According to DFT-PBE, Ni3SiC (Cmcm) has an E_f of 0.0 eV/atom. According to HSE06@PBE, ordered Hf0.5Zr0.5O2 (P-4m2) (uniaxial strain ε = +2% along [001]) has a calculated lowest direct bandgap of 6.390 eV. At the DFT-r2SCAN level, Ti3Nb2Ru5 (P2/m) shows a near-Fermi-level density of states (DOS, window half-width ≈ 0.2 eV) of 0.625 states/eV per atom. At the PET-OMAD-S (machine-learned potential) level, Hf3Zr3Al6C10 (P3m1) (remark: without LO-TO splitting) shows a highest-frequency Γ mode without LO–TO splitting of 804 1/cm. At the DFT-PBEsol level, rock-salt CrN (Fm-3m) (remark: not the ground state) shows an average Fermi velocity of 2.606 10⁵ m/s and a maximum spin magnetic moment on a single atom of 1.737 Bohr magnetons. As measured, it has an ordered moment of 2.4 μB (for Cr, in the orthorhombic phase below the Néel point, by neutron diffraction). At the DFT-PBE level, CaPbZr2O6 (P4/mmm) shows a calculated E_g of 2.8 eV. According to PET-OMAD-S (machine-learned potential), CdBe3S2Se2 (P3m1) has a wavenumber of the lowest-lying optical phonon at the Brillouin zone centre (negative if imaginary) of 48.97 1/cm. At the DFT-PBE level, ordered Zr0.5Hf0.5C (P4/mmm) shows a c33 of 484.9 GPa, a c44 of 161.0 GPa, a ν_H of 0.203, a speed of sound (longitudinal, polycrystalline) of 6.948 km s⁻¹, a polycrystalline shear wave velocity of 4.243 km s⁻¹ and an elastic Debye temperature θ_D of 596.4 K. At the DFT-PBE level, Y4MnCuTi2O12 (P-1) (-1.5% isotropic strain within the (001) plane) shows a maximum spin magnetic moment on a single atom of 3.603 Bohr magnetons, an E_strain of 4.586 meV/atom and a half-trace of the in-plane stress tensor (compression negative) of -3.950 GPa. According to GLLB-SC, SiSe2 (I-42d) (on the lattice of SiS2) has a directionally averaged hole effective mass (harmonic mean) of 0.433 mₑ. At the MACE-MPA-0 (machine-learned potential) level, Mg3HgSeSTe2 (P3m1) shows an isotropic shear modulus μ (Hill approximation) of 14.07 GPa, a polycrystalline Young's modulus (Hill) of 37.67 GPa, a c11 of 61.33 GPa, a c12 of 33.47 GPa, a c13 of 25.92 GPa and a c33 of 57.81 GPa. According to DFT-r2SCAN, Fe2MoO4 (Imma) has a total magnetic moment per atom of 0.3 μB/atom. Experiment gives Fe2MoO4 (inverse spinel, Fd-3m) a saturation moment per atom of 0.0257 μB (0 K). According to SevenNet-0 (machine-learned potential), WZrSi2 (Pmc21) has a bulk modulus B of 183 GPa. At the DFT-PBEsol level, AgCuCd (Imma) (uniaxial strain ε = -1.5% along [001]) shows a cell volume per atom of 16 Å3/atom. At the DFT-r2SCAN level, Rb2WCl6 (Fm-3m) shows a ν_H of 0.283, a speed of sound (longitudinal, polycrystalline) of 2.655 km s⁻¹, a polycrystalline shear wave velocity of 1.460 km s⁻¹ and an elastic Debye temperature θ_D of 160.7 K. At the MACE-MPA-0 (machine-learned potential) level, TiSiC2 (P63mc) shows a c44 of 62.99 GPa.